Simulation summary

NbIr3 (Pm-3m) was studied in r2SCAN+rVV10, where its density of states within about 0.2 eV of the Fermi energy equals 0.348 states/eV per atom and its average electron speed at the Fermi level equals 6.439 10⁵ m/s.

In experiments on AgInO2 (R-3m) at ambient pressure, the volume is 14.63 Å³/atom (diffraction). Within WC, delafossite AgInO2 (R-3m) (at 5 GPa) is found to have a cell volume per atom of 14.3 Å3/atom.

Within DFT (LDA), 4H-Ge (initially P63/mmc) is found to have a ΔE relative to the 2H diamond structure of -7.62 meV per atom.

Experimentally, NaCl (cubic, Fm-3m) at ambient pressure has a band gap of 8.8 eV. rock-salt NaCl (Fm-3m) (at 4 GPa) was studied in GW (G0W0@PBE), where its calculated energy gap equals 8.58 eV.

Within PET-OMat-S (machine-learned potential), Mo3Ni (Pm-3m) is found to have a cell volume per atom of 14.5 Å3/atom.

NbTa2CN2 (#38) was studied in DFT-r2SCAN, where its lowest zone-center optical phonon frequency (negative if imaginary) equals 166.1 1/cm, its total EPC strength λ equals 0.342 and its mean free path le of conduction electrons at 300 K equals 8.608 nm.

TaVN (P3m1) was studied in DFT-r2SCAN, where its bulk modulus equals 267 GPa.

AlGa2N3 (#119) was studied in DFT-PBEsol, where its cell volume per atom equals 11.1 Å3/atom.

Os3RuSi4 (#229) was studied in DFT-PBEsol, where its bulk modulus equals 307 GPa.

Within DFT-PBEsol, GaBPSb (#156) (+3% biaxial strain parallel to (0001)) is found to have a second-order elastic constant C33 of 214.2 GPa, a second-order elastic constant C44 of 46.33 GPa, a strain energy per atom of 22.04 meV per atom, a VRH Poisson's ratio of 0.171, a polycrystalline longitudinal sound velocity of 5.614 km/s and a transverse acoustic velocity vT in polycrystalline form of 3.536 km/s.

Within DFT-r2SCAN, B2NP (#115) (-1% biaxial strain parallel to (001)) is found to have an a-axis lattice constant of 2.875 Å, a c of 8.203 Å, a crystallographic density Dx of 3.263 g/cm3, an avg. NN distance rNN of 1.742 Å, a shortest B–X distance (X in the first shell) of 1.666 Å and a maximum first-shell B–neighbour separation r_max of 1.881 Å.

Within DFT-PBEsol, AlTiN2 (#115) is found to have an elastic Debye temperature θD of 697.2 K.

In experiments on Mg (P63/mmc), the bulk modulus is 35.4 GPa (isothermal). hcp Mg was studied in DFT-PBEsol, where its bulk modulus equals 38 GPa.

Ag (#225) (external pressure of 6 GPa) was studied in WC, where its average electron speed at the Fermi level equals 14.33 10⁵ m/s.

MgGeO2 (#166) was studied in PW91 (remark: doubtful: it includes the strain energy of another functional's geometry), where its formation energy per atom equals -1.64 eV/atom.

NbCu2Ir (P4/mmm) was studied in DFT-PBEsol, where its cell volume per atom equals 13.7 Å3/atom.